Computed values

When BaYSe2F [P4/mmm] is calculated with r²SCAN+D3(BJ), the static dielectric constant is 26.0.
We ran vdW-DF-C09 on Y3Au3Ag3AlGa2 [Imm2] (remark: doubtful: it includes the strain energy of another functional's geometry) and found that its energy of mixing from YAuAgAl and YAuAgGa in the F-43m structure is -4.310 meV/atom.
When TaNb<sub>2</sub>Mo<sub>2</sub>Rh [I4mm] (at 12 gigapascals) is calculated with r2SCAN, the lattice constant a is 4.482 Å, the lattice constant c is 18.75 Å, the density is 11.66 g/cm³, the mean distance to the nearest neighbour is 2.709 Å, the shortest distance from Nb to its first shell of neighbours is 2.689 Å and the longest distance from Nb to its first shell of neighbours is 3.180 Å.
We ran HISS on AuSn [P2<sub>1</sub>/m] (remark: doubtful: it includes the strain energy of another functional's geometry) and found that its energy relative to the P63/mmc structure is 56.18 meV/atom.
We ran PBEsol on Ga<sub>2</sub>Al<sub>2</sub>BN<sub>5</sub> [R3m] (remark: without LO-TO splitting) and found that its highest zone-center phonon is 1099 cm-1.
We ran PET-OMat-S (machine-learned potential) on Sc<sub>2</sub>ZrPdCu<sub>2</sub>Al<sub>3</sub> [Amm2] and found that its shear modulus (Hill average) is 41.40 GPa, its Young's modulus (Hill average) is 109.7 GPa, its Poisson's ratio (Hill average) is 0.325, its longitudinal speed of sound in a polycrystal is 5.478 km/s, its transverse speed of sound in a polycrystal is 2.790 km/s and its elastic Debye temperature is 360.6 K.
When Cd<sub>2</sub>Si [Fm-3m] is calculated with HSE06, the density of states within about 0.2 eV of the Fermi level is 0.163 states/eV per atom, the mean Fermi velocity is 9.367 10⁵ m/s, the shear modulus (Hill average) is 24.04 GPa, the Young's modulus (Hill average) is 63.54 GPa, the elastic constant C11 is 88.20 GPa and the elastic constant C12 is 44.79 GPa.
When BaInSb [P3m1] is calculated with HSE06 (remark: doubtful: it includes the strain energy of another functional's geometry), the formation energy is -0.78 eV/atom.
We ran r2SCAN on HfAlC<sub>2</sub> [P4/mmm] (+1.2% [001] uniaxial strain) and found that its theoretical band gap is 0.00 eV.
When AlN [P42/mnm] (-1% biaxial strain in the (110) plane) is calculated with HSE06, the theoretical smallest direct gap is 5.366 eV. In the lab, AlN (F-43m) shows a smallest direct gap of 5.93 eV (film, spectroscopic ellipsometry).
When GdTaO4 [P2/c] is calculated with r2SCAN (remark: without LO-TO splitting), the highest zone-center phonon is 808 cm-1.
When In<sub>2</sub>C<sub>3</sub>N<sub>6</sub> [C2/m] (-3% [100] uniaxial strain) is calculated with PBEsol, the lowest optical phonon at the zone centre (negative if imaginary) is 86.12 cm⁻¹.